First-principles data

At the r²SCANh level, Ba3GeO5 in I4/mcm shows a calculated smallest direct band-gap energy Eg,dir of 4.50 eV, a ρ_calc of 6.05 g/cm3 and an energy relative to competing phases of -9 meV per atom. When Ba3GeO5 (tetragonal) is measured, the density is 5.79 g/cm³.
According to r2SCAN, A15 V3Pd(110) has a work function Φ of 4.16 eV.
According to r2SCAN, Zn3Mo2O9(010) in P2_1/m has a surface formation energy of 0.50 J m-2.
According to r2SCAN, LiVN2 in Pna2_1 has a bulk modulus of 87 GPa.
At the r2SCAN level, NaHf3N4 in C2/m shows a formation energy from the elements of -1.72 eV per atom.
According to r²SCAN+U+rVV10, pyrochlore Lu2V2O7 in Fd-3m has a cell volume per atom of 11.0 A^3/atom.
At the r2SCAN level, La3B6C2N in C2/m shows a cell volume per atom of 12.8 A^3/atom.
At the r²SCAN+rVV10 level, Ag3BiTe4 in I-42m shows a formation energy from the elements of 0.01 eV per atom.
According to HSE06, Mg2NCl in R-3m has a formation energy from the elements of -1.23 eV per atom.
At the r2SCAN level, alpha-Sb2Te3(0001) shows a surface formation energy of 0.05 J m-2.
At the r2SCAN level, YPdCd2(001) in Cmcm shows a surface formation energy of 1.09 J m-2.
According to r2SCAN, Ca3Ni3Cu in Cmcm has a total magnetic moment per atom of 0.00 μB per atom.
At the HSE06+D3 level, wurtzite InP shows a total magnetic moment per atom of 0.00 μB per atom.
At the r2SCAN level, La3Co4Si4(105) in Immm shows a work function Φ of 3.82 eV.
According to r2SCAN, the (100) surface of LiBiMgO4 in Imma has a surface formation energy of 1.01 J m-2.
At the r2SCAN level, LiGdCu2As2 in P-3m1 shows a ρ_calc of 7.36 g/cm3, an energy relative to competing phases of -14 meV per atom, an atomization energy per atom of 4.00 eV per atom and an electronic DOS g(EF) of 0.04 per eV per atom.
At the the study of adsorption in HSE06 (starting from r²SCAN's structures) level, PdCu6(10-17) in R-3m shows an Ead of H using HSE06 of -0.32 eV, an energy of adsorption of CO from the Heyd–Scuseria–Ernzerhof (HSE06) functional of -1.197 eV and a HSE06 adsorption energy of H relative to that of CO of 0.88 eV.
According to the study of adsorption in HSE06+D4 (starting from r²SCAN's structures), the (100) surface of Pr2NbO4(AsO4) in I-4m2 has an OH adsorption energy (HSE06+D4) of 2.11 eV.
According to r2SCAN, Zr4Pd2N in Fd-3m (spin-unpolarized) has a cell volume per atom of 17.4 A^3/atom.
According to r2SCAN, TbPd5Al2 in I4/mmm has a shear elastic modulus of 64 GPa and an elastic modulus of 167 GPa.
According to G0W0@r²SCAN, Ba(C2H2O4)(C2O4)·2H2O in C2/c has a calculated direct–fundamental quasiparticle gap difference (G₀W₀, electron–hole interaction neglected) of 0.04 eV.
At the r²SCAN+rVV10 level, Cd2TeSe in I-42d shows a formation energy from the elements of -0.61 eV per atom.
At the G0W0@r²SCAN level, X2 phase Y2SiO5 shows a calculated Eg^QP (G₀W₀) of 7.31 eV. Experimentally, it has an optical gap of 6.69 eV (8 K).
According to r2SCAN, La4Ir6O19(321) in I23 has a surface formation energy of 1.42 J m-2.
According to r2SCAN, ZrZn2Sn(111) in P4/mmm has a r2SCAN-calculated fluorine adsorption energy ΔE_F of -1.728 eV.
At the r2SCAN level, defect stannite ZnGa2Se4(001) shows a surface formation energy of 0.50 J m-2.
According to the study of adsorption in HSE06 (starting from r²SCAN+D4's structures), the (0001) surface of Bi4GeSe7 in P-3m1 has an energy of adsorption of CO from the Heyd–Scuseria–Ernzerhof (HSE06) functional of -0.04 eV.
At the LDA level, Ni2Si in Pnma shows a ρ_calc of 7.80 g/cm3, an energy relative to competing phases of -47 meV per atom and an electronic DOS g(EF) of 0.48 per eV per atom. In experiments on it, the density is 7.21 g/cm³ (290 K).
According to r²SCANh, Ag8Hg3Ge4OsTe8S8 in P1 has a total magnetic moment per atom of 0.00 μB per atom.
At the r²SCAN+rVV10 level, Mg2TiN2 in P-3m1 shows a ρ_calc of 3.45 g/cm3, an energy relative to competing phases of 77 meV per atom, an atomization energy per atom of 4.86 eV per atom and an electronic DOS g(EF) of 0.32 per eV per atom.
At the r²SCAN+rVV10 level, two-layer pseudowollastonite (CaSiO3) in C2/c shows a bulk modulus of 93 GPa. When CaSiO3 (C2/c) is measured, the bulk modulus is 81 GPa (single crystal, single-crystal XRD in diamond anvil cell to 10 GPa).
At the r2SCAN level, Zr8C3O2 in C2/m shows a shear elastic modulus of 95 GPa and an elastic modulus of 239 GPa.